DFT results

DFT (r2SCAN) predicts that VReSi4(0001) surface (P6_422) (remark: may be polar) has a specific surface energy of 1.96 J m-2.

hybrid DFT (HSE06) predicts that Rb2Os2O9 (P1) has a theoretical direct gap Eg^dir of 2.78 eV.

DFT (r2SCAN) predicts that Pd6In2BH (Fm-3m) has a calculated density of 10.48 g/cm^3, a cohesive energy Ec of 4.25 eV atom⁻¹ and a density of states at the Fermi level of 0.482 per eV per atom.

hybrid DFT (HSE06) predicts that NaAl2TaN4 (P-3m1) has a theoretical bandgap of 1.82 eV.

DFT (r2SCAN) predicts that La2O2Te (I4/mmm) has a volume of 22.5 Å³ per atom. Measurements on it find a volume of 22.13 Å³/atom (diffraction).

HSE06+D3 gives Ag2SiO3 (Cmc2_1) a theoretical bandgap of 1.77 eV.

r2SCAN+rVV10 gives the (102) surface of AgZn2InTe4 (I-42m) an IP of 5.34 eV.

r2SCAN+rVV10 predicts that a copper interstitial (Cu_i) in CdIn2Zr2S8 (Imm2) has a relaxation volume of one Cu interstitial of -1.1 Å³ and a Δμ_tot of the cell upon incorporation of a single Cu atom of 0.00 μ_B.

rev-vdW-DF2 gives InBi (P4/nmm) a volume of 30.4 Å³ per atom. In the lab, it shows a volume of 29.88 Å³/atom (diffraction).

DFT (r2SCAN) gives MgZnSiO4(101) surface (Pnma) a specific surface energy of 1.37 J m-2.

DFT (r2SCAN) gives a dilute Cu solute in Nb2C (P-3m1) an enthalpy of solution of Cu of 2.54 eV, a ΔH_sol(Cu) at saturation of 2.54 eV, a volume change per Cu solute atom of -3.9 Å³ and a heat of solution at saturation minus that from the element of 0.00 eV.

vdW-DF-cx gives Rb2La2S3 (R-3m) a calculated density of 3.85 g/cm^3, an energy relative to competing phases of 31 meV atom⁻¹ and a density of states at the Fermi level of 0.40 per eV per atom.

r2SCAN+rVV10 gives Sr2CaF6 (P3_112) an enthalpy of formation of -4.27 eV atom⁻¹.

DFT (r2SCAN) predicts that a neutral Na vacancy in Na3Li4SrAg2Mg2Te8 (C2/m) (Na-rich) has a formation enthalpy of 2.83 eV.

r2SCAN+rVV10 gives In2Se3 (Cc) a volume of 29.1 Å³ per atom. As measured, In2Se3 (R-3m) has a volume of 27.85 Å³/atom (diffraction).

DFT (r2SCAN) predicts that ordered BeGe0.25Si0.75N2 (P1) has an electron DOS mass of 1.05 m_0, a hole DOS mass of 2.10 m_0, a minimum energy separation to the next conduction band for states near the CBM of 0.29 eV, a smallest principal value of the conduction-band effective mass tensor of 0.54 m_0, an electron effective mass in the heaviest direction of 0.75 m_0 and a magnitude of the exchange splitting of the conduction band edge of 0.00 eV.